InBP2 (P-6m2, no. 187) / rev-vdW-DF2 (remark: doubtful) / electronic DOS in a window of about ±0.2 eV centered on the Fermi energy: 0.204 states/eV per atom
TaNbC (P3m1, no. 156), P3m1 ordering, 30% unlike pairs / DFT-PBE / electronic DOS in a window of about ±0.4 eV centered on the Fermi energy: 0.382 states/eV per atom / energy per atom referenced to the P3m1-ordered phase with 40% unlike pairs: 0.796 meV per atom
ordered Ca0.5Sr0.5TaO3 (P4/mmm, no. 123) / DFT-PBEsol / formation energy per atom: -2.90 eV/atom
W4SSe7 (P3m1), +2% biaxial strain in the (0001) plane / r²SCAN+rVV10 / theoretical direct band gap: 0.986 eV
ordered SrHf0.5Zr0.5O3 (Fm-3m, no. 225) / HSE06@PBE / theoretical direct band gap: 5.394 eV
ordered GaP0.25As0.75 (Pmm2, no. 25) / GFN1-xTB (tight binding) / atomic volume: 23.6 Å³/atom
AlB2N3 (C2/m, no. 12), at a pressure of 1.5 GPa / r²SCAN+rVV10 / atomic volume: 9.9 Å³/atom
ordered W0.5Mo0.5Se3 (Amm2, no. 38) / PET-MAD-S 1.6 (machine-learned potential) (remark: doubtful: it relaxed to a cell whose proportions differ from the given one's by over 8%) / atomic volume: 29.3 Å³/atom
spinel CdIn2O4 (Fd-3m, no. 227) / DFT-r2SCAN (remark: doubtful: it includes the strain energy of another functional's geometry) / formation energy per atom: -1.72 eV/atom
ZnCd5Te6 (P31m) / HSEsol / theoretical band gap E_g: 1.43 eV
VO2(R) / TPSS / atomic volume: 9.8 Å³/atom; vs experiment: volume = 9.77 Å³/atom (diffraction)
Hf3S5Se, two-dimensional structure / RPBE / ionization potential (IP): 6.25 eV
ordered Ge0.75Si0.25 (P2_1/m, no. 11) / GFN1-xTB (tight binding) / atomic volume: 23.7 Å³/atom
ZrSiO4 (F-43m, no. 216) / DFT-PBE / formation energy per atom: -3.04 eV/atom; vs experiment: ZrSiO4 (zircon, I41/amd): formation enthalpy = -2033.4 kJ/mol
MnAl (Pm-3m, no. 221), strained +1.5% in shear between [110] and [001] / DFT-PBE / net magnetic moment μ: 0.92 μB per atom
rhombohedral BaTiO3 (R3m, no. 160), -2% [0001] uniaxial strain / rigid-ion Morse (force field) (remark: doubtful) / energy difference ΔE with respect to the unstrained lattice: 5.061 meV per atom / uniaxial stress σ (positive in tension): -6.349 GPa
SrNbPS6 (P312) / DFT-r2SCAN (remark: doubtful) / electronic DOS in a window of about ±0.2 eV centered on the Fermi energy: 0.065 states/eV per atom
CaSnZnO3 (P4mm, no. 99) / rev-vdW-DF2 / cell length a: 3.941 Å / unit-cell edge length c: 12.06 Å / theoretical density: 4.827 g/cm³ / average nearest-neighbor distance: 2.133 Å / shortest Ca–neighbor distance in the first coordination shell: 2.265 Å / maximum first-shell Ca–neighbour separation r_max: 2.267 Å
zinc-blende CdS (F-43m, no. 216) / GW (G0W0 from PBE) / theoretical band gap E_g: 1.93 eV; vs experiment: band gap = 2.42 eV (sphalerite, 298 K)
L10 PdHg / DFT-PBEsol / electronic DOS in a window of about ±0.2 eV centered on the Fermi energy: 0.266 states/eV per atom / average band velocity magnitude at E_F: 10.06 10⁵ m/s / Hill shear modulus: 38.00 GPa / aggregate Young's modulus Y (VRH): 104.9 GPa / elastic modulus C11: 188.6 GPa / elastic modulus C12: 113.3 GPa
TiSi4C5 (Imm2, no. 44) / DFT-r2SCAN / atomic volume: 10.9 Å³/atom
Si5Ge7N16 (P1) / DFT-PBE (remark: doubtful) / harmonic mean of the directional hole effective masses: 1.472 mₑ
TaNb6C7 (R-3m, no. 166) / DFT-PBE / electronic DOS in a window of about ±0.4 eV centered on the Fermi energy: 0.371 states/eV per atom
Ba2FeNbO6 (P4/mmm), +3.6% uniaxial strain along [001] / DFT-PBEsol (remark: not the ground state) / theoretical band gap E_g: 0.00 eV